4H-SiC (P63mc); AM05; calculated minimum direct band gap 3.243 eV [experiment: SiC (3C, F-43m): smallest direct gap = 6.0 eV (298 K)]
Sc₂InAl₂N₅ (C2/m, No. 12); HISS; calculated minimum direct band gap 3.866 eV; direction-averaged hole mass m_h (harmonic mean) 0.586 mₑ
GaAs (P42/mnm); vdW-DF2; calculated minimum direct band gap 0.266 eV [experiment: GaAs (ZnS type, F-43m): band gap = 1.35 eV (298 K)]
MgAg₂GeTe₄ (I4̄2m, No. 121); GW (G₀W₀@r2SCAN); calculated minimum direct band gap 0.903 eV
calcium titanium oxide (R3c, No. 161); r2SCAN+D3(BJ); calculated minimum direct band gap 3.269 eV [experiment: CaTiO3 (orthorhombic perovskite, Pnma): smallest direct gap = 3.5 eV (Gamma-Gamma, approximate)]
r-boron nitride; rMGGAC; calculated minimum direct band gap 5.830 eV [experiment: BN (hexagonal (layered), P63/mmc): smallest direct gap = 6.42 eV (film, 300 K, photocurrent excitation spectroscopy)]
Li₂Ga₂Se₃Te (C2, No. 5), +2% (010) biaxial strain; WC; calculated minimum direct band gap 1.838 eV
CuAlSnSe4 (I-4); DFT-HSE06; calculated minimum direct band gap 1.778 eV
Mg₂CdZn₂Te₅ (I4̄m2, No. 119); HSEsol; calculated minimum direct band gap 2.265 eV; direction-averaged hole mass m_h (harmonic mean) 0.341 mₑ; Hill shear modulus 17.19 GPa; polycrystalline Young's modulus (Hill) 45.71 GPa; C11 72.41 GPa; C12 23.36 GPa
K₂HfTeO₆ (Fm3̄m, No. 225); DFT-HSE06; calculated minimum direct band gap 4.302 eV
Ge₂Si (I4̄m2, No. 119); DFT-HSE06; calculated minimum direct band gap 1.077 eV
HfGeSe₄ (I4₁/a, No. 88); HISS (remark: doubtful); calculated minimum direct band gap 0.982 eV
PdSe₂Br₆ (P1̄, No. 2), at a pressure of 4 GPa; evGW@r2SCAN; calculated minimum direct band gap 2.071 eV
In₅NP₃As (Imm2, No. 44), under uniaxial strain of -1% in the [100] direction; r2SCAN-L (remark: doubtful: the gap is so narrow that the bands may be crossed or inverted); calculated minimum direct band gap 0.018 eV
SrPbCdO₂ICl (Cm, No. 8), keeping the CaPbCdO₂ICl lattice; MS-B86bl; calculated minimum direct band gap 3.246 eV
Ge₂LaNbO₆ (R3, No. 146); DD-RSH-CAM; calculated minimum direct band gap 4.080 eV
Ac₂Lu₂Te₅S (Cm, No. 8); DFT-HSE06; calculated minimum direct band gap 1.340 eV
AlBP2 (Pmn21); M06-2X; calculated minimum direct band gap 3.592 eV
RbNaOsO₄ (I4̄, No. 82); DFT-HSE06; calculated minimum direct band gap 2.687 eV
MgCdZn₃S₅ (R3m, No. 160), under uniaxial strain of +1% in the [11̄00] direction; r2SCANh; calculated minimum direct band gap 2.882 eV
AgSbS2 (Pnma); DD-r2SCANH; calculated minimum direct band gap 1.956 eV [experiment: AgSbS2 (miargyrite, monoclinic, Cc): band gap = 1.72 eV (powder, diffuse reflectance spectroscopy)]
CdZn₄O₅ (C2/m, No. 12); DFT-HSE06; calculated minimum direct band gap 2.490 eV
CaMg₅Se₆ (C2/m, No. 12); DD-RSH-CAM; calculated minimum direct band gap 3.764 eV
Rb₂CuBi (Cmcm, No. 63); DD-PBE0; calculated minimum direct band gap 1.389 eV